According to HSE06@PBE, the (11-20) facet of CuPt-ordered In2PAs (6.3 Å thick) has a CBM depth below vacuum of 4.37 eV.

In the lab, Si0.5Ge0.5 (alloy, amorphous) shows an optical gap of 1.45 eV (film, hydrogenated a-Si,Ge:H, about 50 at.% Ge, glow discharge, Tauc plot). At the LDA level, zinc-blende SiGe (space group F-43m) shows a calculated max. energy gap near E_F of 0.526 eV and a calculated highest occupied to lowest unoccupied eigenvalue gap of 0.526 eV.

According to PBEsol, Zn4SiGe3N8 (space group #1) has an average electron effective mass of 0.22 m_e.

When AlCo (Pm-3m) is measured, the Debye temperature is 630 K (calorimetric, adiabatic low-temperature calorimetry). According to PBE, B2 AlCo (space group Pm-3m) has a longitudinal sound velocity v_l (polycrystalline) of 7.322 km/s, a S-wave velocity of the polycrystalline material of 4.277 km/s and a Debye temperature Θ_D from the average sound velocity of 624.0 K.